Calculated properties

At the DFT (r2SCAN) level, trigonal ordered GaP$_{0.5}$As$_{0.5}$ (P3m1) (+1% biaxial strain in the (0001) plane) shows a calculated lowest direct band-gap energy E$_{dir}$ of 1.119 eV. In the lab, GaP0.5As0.5 (alloy, F-43m) shows a smallest direct gap of 2.04 eV (polycrystal, 1e+17 carriers per cm³, 300 K, electroreflectance).
At the DFT (r2SCAN) level, hexagonal Al3 Hf2 Nb2 (P6/mmm) shows a ΔE$_{f}$ of -0.28 eV per atom.
At the hybrid DFT (HSE06) level, tetragonal Cu1 Hf1 Nb1 Ti1 (P4mm) shows a ΔE$_{f}$ of 0.05 eV per atom.
According to DFT (r2SCAN), Ga5AlSb6 (P31m) has a hole effective mass (harmonic mean over directions) of 0.097 m_0.
At the DFT (r2SCAN) level, tetragonal Ca1 Cu1 F1 Te1 (P4/nmm) (+1.5% biaxial strain in the (001) plane, other dimensions held) (remark: without LO-TO splitting) shows a highest optical phonon frequency at Γ of 272 1/cm.
According to DFT (r2SCAN), rhombohedral Ge1 In1 Te2 (R$\bar{3}$m) (-1.5% biaxial strain in the (0001) plane) has a calculated band-gap energy of 0.00 eV.
According to DFT (r2SCAN), orthorhombic cesium lead bromide (-0.8% uniaxial strain along [001]) has an atomic volume of 38.4 A^3/atom. Measurements on unstrained CsPbBr3 (Pnma) find a volume of 39.83 Å³/atom (diffraction).
At the PET-OMAD-S (machine-learned potential) level, rhombohedral zirconium(IV) nitride (Zr$_{3}$N$_{4}$) (R$\bar{3}$m) (+1.6% biaxial strain in the (0001) plane) shows an atomic volume of 12.2 A^3/atom. Measurements on unstrained Zr3N4 (I-43d) find a volume of 10.94 Å³/atom (diffraction).
According to HSEsol, corundum-type indium oxide has an atomic volume of 12.4 A^3/atom. In the lab, it shows a volume of 12.61 Å³/atom (diffraction).
At the EAM (force field) level, Zr2CoNi (P21/m) (at 4 GPa) (remark: doubtful: it relaxed to a cell whose proportions differ from the given one's by over 8%; without LO-TO splitting) shows a highest optical phonon frequency at Γ of 293 1/cm.
According to DFT (r2SCAN), Cu2ZnSiS4 (Pc) (+2.4% biaxial strain in the (100) plane) (remark: without LO-TO splitting) has a highest optical phonon frequency at Γ of 495 1/cm.
At the vdW-DF3-opt1 level, rhombohedral Bi2 Ge1 Sn1 Te5 (R3m) shows a ΔE$_{f}$ of -0.19 eV per atom.
At the r²SCAN+rVV10 level, rhombohedral Bi2 Ca1 S4 (R$\bar{3}$m) shows an atomic volume of 25.4 A^3/atom.
According to MS-PBEl, tetragonal La1 Pt1 Sb1 (I4$_{1}$md) has a calculated band-gap energy of 0.00 eV.
According to hybrid DFT (HSE06), Ca4PBr5 (C2/m) (remark: without LO-TO splitting) has a highest optical phonon frequency at Γ of 281 1/cm.
At the DFT (r2SCAN) level, Li2SiS3 (Cc) shows a Γ-point frequency of the computational cell's topmost phonon branch of 595.7 1/cm.
According to DFT (PBEsol), trigonal At3 Cs1 Rb2 (P$\bar{3}$m1) (+1% biaxial strain in the (0001) plane, other dimensions held) has a calculated lowest direct band-gap energy E$_{dir}$ of 2.955 eV.
At the DFT (PBEsol) level, monoclinic ordered InTe$_{0.75}$S$_{0.25}$ (Pm) shows a calculated band-gap energy of 0.00 eV.
According to PET-OMat-S (machine-learned potential), tetragonal Ge1 Hf2 Sb2 Si1 (P$\bar{4}$m2) has an atomic volume of 20.5 A^3/atom.
According to DFT (r2SCAN), trigonal As2 Ca1 La1 Pd2 (P$\bar{3}$m1) has a 300 K lattice-scattering resistivity in the basal plane of 14.08 uOhm cm, a ρ$_{c}$ (phonon-limited, 300 K) of 519.4 uOhm cm, an electron-phonon mass enhancement parameter λ of 0.255 and an electron MFP at 300 K of 13.73 nm.
According to vdW-DF-cx, hexagonal molybdenum dinitride (MoN$_{2}$) (P$\bar{6}$m2) (at 16 GPa) has an atomic volume of 9.0 A^3/atom.
According to DFT (PBEsol), Ba2In2O5 (Ima2) has a calculated band-gap energy of 0.99 eV. Measurements on it find an optical gap of 2.94 eV (at an unstated temperature, by diffuse reflectance spectroscopy, on a polycrystal).
According to DFT (r2SCAN), cubic Al1 Fe1 Ni1 Ta1 (F$\bar{4}$3m) (on the lattice of TaFeIrAl) has a softest optical mode frequency at q = 0 (negative if unstable) of 169.1 1/cm.
According to HISS, tetragonal potassium selenate (K$_{2}$SeO$_{4}$) (I4/mmm) (on the lattice of K2TeO4) has a calculated band-gap energy of 2.15 eV.